First-principles data

Measurements on BaTiO3 (P4mm) find an electronic permittivity of 5.3 (tetragonal perovskite, single crystal, ellipsometry), a refractive index of 2.4 (average) and a size of the birefringence of 0.055 (tetragonal, single crystal, at 589 nm, 298 K). Calculations on tetragonal barium metatitanate with PBE yield a lowest optical phonon at the zone centre (negative if imaginary) of -131.8 cm⁻¹, a mean electronic relative permittivity of 5.824, a long-wavelength refractive index (mean over directions) of 2.413 and a birefringence (extraordinary less ordinary index) of -0.223.
Experimentally, unstrained MnCl2 (R-3m) has a highest zone-centre phonon of 234.5 cm⁻¹ (298 K, A1g mode, Raman). Calculations on MnCl2 [R-3m] (on the lattice of CoCl2) with rVV10 (remark: without LO-TO splitting) yield a highest zone-center phonon of 265 cm⁻¹.
Calculations on Sn2SiGeO8 [Pmmm, No. 47] (-0.5% uniaxial strain parallel to [100]) with r²SCAN+D3(BJ) yield a hole mass (harmonic mean over directions) of 1.744 m_e.
Calculations on Nb4SiCN2 [C2/m, No. 12] with LDA yield a formation energy of -1.0 eV per atom.